| compound | space group | case | measured | method | remark | result |
|---|---|---|---|---|---|---|
| Mg2Si | Fm-3m | +2% uniaxial strain along [111] | - | WC | - | ΔE vs. the undeformed cell 2.662 meV per atom; uniaxial stress (tension positive) 2.002 GPa |
| trigonal PtAl5 | P-3m1 | - | - | PET-OMat-S (machine-learned potential) | without LO-TO splitting | highest phonon wavenumber at q = 0 (without LO–TO splitting) 350 cm⁻¹ |
| IrAl7 | Cmmm | - | - | DFT-PBEsol | - | B0 119 GPa |
| tetragonal LiAgB2S4 | I-4 | - | - | hybrid DFT (HSE06) | - | mean atomic volume 15.4 Å³/atom |
| tetragonal CaZrIr2 | P4/mmm | -3% equibiaxial strain in (001) | - | DFT-PBEsol | - | density of states N(E) averaged over approximately EF ± 0.2 eV 0.347 states/eV per atom; ΔE vs. the undeformed cell 25.43 meV per atom; mean in-plane stress (negative in compression) -7.144 GPa |
| tetragonal KRb4CuO2Se | P4/mmm | - | - | evGW0@r²SCAN | - | calculated electronic band gap 2.53 eV |
| trigonal Sn2S2SeTe | P3m1 | under uniaxial strain of -1% in the [1-100] direction | - | rVV10 | without LO-TO splitting | highest phonon wavenumber at q = 0 (without LO–TO splitting) 285 cm⁻¹ |
| tetragonal Ga2SbBi | I-42d | - | - | PET-OMat-S (machine-learned potential) | - | mean atomic volume 31.8 Å³/atom |
| Sr2CoCu | R3m | - | - | optB88-vdW | - | net spin moment 0.09 μB/atom |
| monoclinic SiSSe | C2/m | at 2 GPa | SiSSe (phase not stated) at ambient pressure: density 2.67 g/cm³ (orthorhombic, shock-synthesised, X-ray density) | HSE06+D3 | - | a-axis lattice constant 11.02 angstrom; b lattice parameter 5.619 angstrom; c 5.358 angstrom; density 3.182 g/cm3; mean nearest-neighbour distance 2.168 angstrom; shortest bond length from Si to its first coordination sphere 2.121 angstrom |
| tetragonal NbNi2In | P4/mmm | - | - | DFT-PBEsol | - | density of states N(E) averaged over approximately EF ± 0.2 eV 0.779 states/eV per atom; mean Fermi velocity ⟨vF⟩ 2.949 10⁵ m/s; Voigt–Reuss–Hill shear modulus 41.12 GPa; VRH Young's modulus 113.1 GPa; elastic stiffness c11 181.3 GPa; elastic stiffness c12 156.3 GPa |
| zinc-blende BeSe | F-43m | - | BeSe (F-43m): highest zone-centre phonon 501 cm⁻¹ (film, Raman scattering) | DFT-PBEsol | without LO-TO splitting | highest phonon wavenumber at q = 0 (without LO–TO splitting) 510 cm⁻¹ |